compound, symmetry, case, method, remark, result, measured
tetragonal ordered Hf0.5Zr0.5O2, P-4m2, "under biaxial strain of +2.4% in the (100) plane, other dimensions fixed", DFT-PBE, -, theoretical smallest direct gap 4.273 eV, -
InSn, P63/mmc, -, revPBE, -, atomic volume 31 A^3/atom, -
monoclinic GeO8Si2Zr, Pm, -, DFT-PBEsol, -, E_form -2.6 eV per atom, -
rhombohedral ordered Cd0.5Zn0.5Te, R-3m, -, DFT (LDA), -, atomic volume 24 A^3/atom, -
MgZnO2, P3m1, -3% biaxial strain in the (10-10) plane, PBE0@PBE, -, theoretical smallest direct gap 5.105 eV, "MgZnO2 (alloy, P63mc): band gap 4.5 eV (film)"
CuGaCl2Br2, Cm, -, PBEsol0, -, theoretical smallest direct gap 2.805 eV, -
hexagonal Cu6GeZn, P-6m2, "under biaxial strain of +1.6% in the (0001) plane, other dimensions fixed", DFT (LDA), -, "near-Fermi-level density of states (DOS, window half-width ≈ 0.2 eV) 0.311 states/eV per atom", -
trigonal Ge2HfO5Zn, P3m1, -, rVV10, -, C33 29.50 GPa; C44 2.89 GPa; Poisson's ratio (Voigt–Reuss–Hill average) 0.364, -
fluorite HfO2, -, -, DFT-r2SCAN, -, atomic volume 11 A^3/atom, volume 11.15 Å³/atom (diffraction)
monoclinic C4Nb2TaTi, P2/m, +4.5% axial strain along [100] at fixed cross-section, DFT-r2SCAN, -, theoretical band gap 0.0 eV, -
orthorhombic HfNb2O9Pb3, Cmmm, biaxially strained by +1% in the (001) plane, WC, -, atomic volume 14 A^3/atom, -
tetragonal OSr, P4/nmm, -, PBEsol+D3(BJ), doubtful, harmonic mean of the directional hole effective masses 1.414 mₑ, -
CuGaSe2, P4/mmm, -3% uniaxial strain along [001], DFT-PBEsol, doubtful, average transverse strain 0.666 %, -
orthorhombic O5Sc2Si, Cmc21, -, MACE-MPA-0 (machine-learned potential), -, E_form -3.3 eV per atom, -
trigonal CGe4Sn3, P3m1, biaxially strained by -2.25% in the (10-10) plane, DFT-PBE, -, "near-Fermi-level density of states (DOS, window half-width ≈ 0.2 eV) 0.131 states/eV per atom; elastic strain energy 10.90 meV atom⁻¹; average in-plane normal stress (+ tensile, − compressive) -3.012 GPa", -
orthorhombic In2N6Sc3Y, Pmm2, -, DFT-PBE, -, E_form -1.1 eV per atom, -